Formula; Space group; System; Method; Remark; Result; experiment
ZnO; R3m; -; Tersoff (force field); -; V/N 12 A^3/atom; ZnO (P63mc): volume = 11.90 Å³/atom (293 K, diffraction)
CoWSb2; P63/mmc; -; PET-OMat-S (machine-learned potential); -; ΔEf 0.3 eV per atom; -
C38H22; P2_1/c, no. 14; under 1 GPa pressure; r²SCAN+D3(BJ); -; softest optical mode frequency at q = 0 (negative if unstable) 36.88 cm^-1; -
Si2N2O; Cmc2_1, no. 36; +3.6% [100]/[001] shear strain; MACE-MPA-0 (machine-learned potential); -; "E(ε) − E(0) 3.012 meV atom⁻¹; shear stress component 2.187 GPa"; -
TiScBr6; R-3; -; PBEsol; -; "single-crystal elastic constant C13 18.31 GPa; single-crystal elastic constant C33 61.19 GPa; single-crystal elastic constant C44 27.63 GPa; highest spin moment of any atom 0.853 μ_B; Poisson's ratio νH in the Hill approximation 0.178; polycrystalline longitudinal sound velocity 3.496 km s⁻¹"; -
Rb2UBr6; Fm-3m, no. 225; -; PET-OMat-S (machine-learned potential); -; V/N 39 A^3/atom; -
Hf3Ru; Pm-3n, no. 223; -; PBEsol+DMFT; doubtful: differences from other cells or methods may come from unequal k-meshes, smearings or other settings; "largest screened d-shell local moment in the paramagnetic phase 0.073 μ_B; largest unscreened (instantaneous) d-shell local moment 1.547 μ_B; m*/m_band 1.026"; -
Rb3SbF6; R3, no. 146; -; LDA; doubtful: it includes the strain energy of another functional's geometry; ΔEf -2.8 eV per atom; -
SnPt4S3Se7; P3m1; -0.75% biaxial strain in the (0001) plane; r²SCAN+D3(BJ); -; "E(ε) − E(0) 1.327 meV atom⁻¹; direction-averaged in-plane stress σip (positive for tension) -1.355 GPa"; -
Pt4Cd3Al; I4/mmm, no. 139; same cell size and shape as Pt4Zn3Al; r2SCAN; -; "density of states N(E) averaged over approximately EF ± 0.2 eV 0.202 states/eV per atom; G_VRH 101.4 GPa; VRH-averaged elastic modulus E 276.6 GPa; single-crystal elastic constant C11 438.2 GPa; single-crystal elastic constant C12 256.4 GPa; single-crystal elastic constant C13 307.7 GPa"; -
PtPdNi2SiGe3; Pm, no. 6; -; rSCAN; -; density of states N(E) averaged over approximately EF ± 0.2 eV 0.315 states/eV per atom; -
Fe2B; I4/mcm, no. 140; -; PBEsol; -; "lattice parameter a 4.988 Å; lattice constant c 4.159 Å; crystallographic density Dx 7.865 g/cm^3; ⟨dNN⟩ 2.115 Å; distance from boron to the closest atom in its first coordination shell 2.079 Å; maximum first-shell B–neighbour separation r_max 2.133 Å"; a = 5.109 Å (tetragonal), density = 7.43 g/cm³